Simulation summary

BaCr2Te4 (P21/m) by r²SCAN (remark: the magnetic order is undecided) → largest atomic moment 3.20 μB, magnetisation 0.30 T, lead of parallel spins over the best other order 0.0 meV per magnetic atom
cubic Mn3O6W (Ia-3) by a learned potential, on a structure that the potential relaxed and DFT didn't → volume by a learned potential, on a structure that it relaxed and DFT didn't 11.72 Å³ per atom, formation energy by a learned potential, on a structure that it relaxed and DFT didn't -2.152 eV per atom, energy above rivals by a learned potential, on a structure that it relaxed and DFT didn't 43 meV per atom [experimental value: Mn3O6W (R-3): volume = 11.96 Å³/atom (diffraction)]